{"compound": "Cd2SSe", "space_group": "P-4m2", "method": "DFT-PBE", "volume [Å³/atom]": 28}
{"compound": "monoclinic NaOH", "system": "uniaxial ε_[010] = +3%, ε⊥ = 0", "method": "PET-OMAD-S (machine-learned potential)", "lowest optical phonon at the zone centre (negative if imaginary) [cm⁻¹]": 49.06}
{"compound": "Ca4Mn6MoO16", "space_group": "Fmm2", "method": "DFT-r2SCAN", "largest spin moment on one atom [μB]": 3.540}
{"compound": "Pb2Sn2N3F3", "space_group": "Pmmm", "method": "DFT-HSE06", "calculated smallest direct gap [eV]": 0.723}
{"compound": "gamma′-Co4N", "system": "sheared by +3.38% between the [001] and [110] axes", "method": "DFT-PBE", "magnetic moment [μB/atom]": 1.3}
{"compound": "LiGa2", "space_group": "Fm-3m", "method": "PET-OMAD-S (machine-learned potential)", "remark": "without LO-TO splitting", "highest zone-center phonon [cm-1]": 419}
{"compound": "HfZr", "space_group": "Cm", "method": "PET-MAD-S 1.6 (machine-learned potential)", "lowest optical phonon at the zone centre (negative if imaginary) [cm⁻¹]": 69.57}
{"compound": "Mg4SnSiO8", "space_group": "P3m1", "system": "[0001] axis strained uniaxially by +1%", "method": "MACE-MPA-0 (machine-learned potential)", "energy relative to the unstrained cell [meV/atom]": 0.890, "uniaxial stress, positive in tension [GPa]": 2.438}
{"compound": "CaCdZn2O4", "space_group": "Amm2", "system": "+3% biaxial strain in the (010) plane, other dimensions held", "method": "DFT-r2SCAN", "electron effective mass [m_e]": 0.23}
{"compound": "defect chalcopyrite ZnGa2S4", "system": "-2% (001) biaxial strain", "method": "DFT-PBEsol", "hole mass (harmonic mean over directions) [m_e]": 0.397, "energy relative to the unstrained cell [meV/atom]": 4.058, "mean in-plane stress, positive in tension [GPa]": -1.510}
{"compound": "HfTi2VO8", "space_group": "Cmmm", "system": "+1.6% (010) biaxial strain", "method": "DFT-PBEsol", "remark": "doubtful: the average over energy may be far from the value at the Fermi level itself, and can even change the other way", "density of states within about 0.4 eV of the Fermi level [states/eV per atom]": 0.273, "spin polarisation near the Fermi level [%]": 93.26}
{"compound": "Mg3CdO4", "space_group": "P2/m", "method": "DFT-PBE", "density [g/cm³]": 4.817, "mean distance to the nearest neighbour [Å]": 2.166, "lattice constant a [Å]": 5.407, "lattice constant b [Å]": 3.108, "lattice constant c [Å]": 10.39, "β of the conventional cell [°]": 100.0}
{"compound": "InAlPAs", "space_group": "R3m", "system": "(0001) in-plane biaxial strain of -1.5%, no out-of-plane cell relaxation", "method": "GFN1-xTB (tight binding)", "energy relative to the unstrained cell [meV/atom]": 5.044, "mean in-plane stress, positive in tension [GPa]": -2.352}
{"compound": "Nb4WSi5", "space_group": "R-3m", "method": "r2SCAN+SOC", "density of states within about 0.2 eV of the Fermi level [states/eV per atom]": 0.601}
{"compound": "YIn2N3", "space_group": "P-3m1", "method": "MACE-MPA-0 (machine-learned potential)", "volume [Å³/atom]": 14}
{"compound": "PbZnSe2", "space_group": "P6_3mc", "method": "rVV10", "hole mass (harmonic mean over directions) [m_e]": 0.762}
{"compound": "Cu2SnGeO6", "space_group": "R3", "method": "DFT (LDA)", "remark": "doubtful: it includes the strain energy of another functional's geometry", "formation energy [eV/atom]": -1.4}
{"compound": "MgSnO2", "space_group": "P4/nmm", "method": "DFT-HSE06", "calculated band gap [eV]": 2.8}
{"compound": "CrNbCSi", "space_group": "R3m", "method": "PET-OMat-S (machine-learned potential)", "formation energy [eV/atom]": -0.2}
{"compound": "RuSe2", "space_group": "Pnnm", "expt.": "RuSe2 (Pa-3): formation enthalpy = -175.3 kJ/mol (298 K)", "method": "DFT-PBEsol", "formation energy [eV/atom]": -0.5}
{"compound": "Ti2Ga2SnGe", "space_group": "P4mm", "system": "-2.4% (001) biaxial strain", "method": "DFT-PBEsol", "volume [Å³/atom]": 17}
{"compound": "Rb2PtS2", "space_group": "Immm", "system": "+3% (001) biaxial strain", "method": "DFT-PBE", "energy relative to the unstrained cell [meV/atom]": 13.20, "mean in-plane stress, positive in tension [GPa]": 2.560}
{"compound": "anatase-type SnO2", "space_group": "I4_1/amd", "system": "+2.4% (001) biaxial strain", "method": "PET-OMat-S (machine-learned potential)", "energy relative to the unstrained cell [meV/atom]": 10.27, "mean in-plane stress, positive in tension [GPa]": 4.715}
{"compound": "beta-TeVO4", "space_group": "P2_1/c", "method": "PBE+U", "formation energy [eV/atom]": -2.0}
{"compound": "LiCl", "space_group": "Pm-3m", "expt.": "LiCl (NaCl structure, Fm-3m): band gap = 9.4 eV", "method": "GW (G0W0@PBEsol)", "calculated band gap [eV]": 6.5}
{"compound": "MnZnOTe", "space_group": "P3m1", "system": "-1% (0001) biaxial strain", "method": "DFT-PBE", "volume [Å³/atom]": 20}
{"compound": "rutile IrO2", "system": "[001] axis strained uniaxially by -1%", "expt.": "unstrained IrO2 (rutile, P42/mnm): highest zone-centre phonon = 752 cm⁻¹ (A1g, highest of Raman-active modes only, Raman scattering)", "method": "DFT (LDA)", "remark": "without LO-TO splitting", "highest zone-center phonon [cm-1]": 796}
{"compound": "quartz (SiO2)", "space_group": "P3_221", "system": "-2.4% (0001) biaxial strain", "method": "DFT-PBE", "energy relative to the unstrained cell [meV/atom]": 4.728, "mean in-plane stress, positive in tension [GPa]": -2.068}
{"compound": "HfTi3AlN3", "space_group": "P-6m2", "system": "[11-20] axis strained uniaxially by -2%", "method": "rSCAN", "density of states within about 0.4 eV of the Fermi level [states/eV per atom]": 0.262}
{"compound": "RuFe", "space_group": "Cmmm", "system": "pressure: 12 GPa", "method": "DFT-PBE", "lattice constant a [Å]": 2.805, "lattice constant b [Å]": 4.293, "lattice constant c [Å]": 4.166, "density [g/cm³]": 10.39, "mean distance to the nearest neighbour [Å]": 2.511, "shortest distance from Fe to its first shell of neighbours [Å]": 2.511}
{"compound": "Sc2PbSnO6", "space_group": "R3", "method": "MACE-MPA-0 (machine-learned potential)", "bulk modulus [GPa]": 138}
{"compound": "cubic BaTiO3", "space_group": "Pm-3m", "system": "[110] axis strained uniaxially by -0.8%", "expt.": "unstrained BaTiO3 (P4mm): highest zone-centre phonon = 515 cm⁻¹ (single crystal, Raman)", "method": "rigid-ion Morse (force field)", "remark": "without LO-TO splitting", "highest zone-center phonon [cm-1]": 652}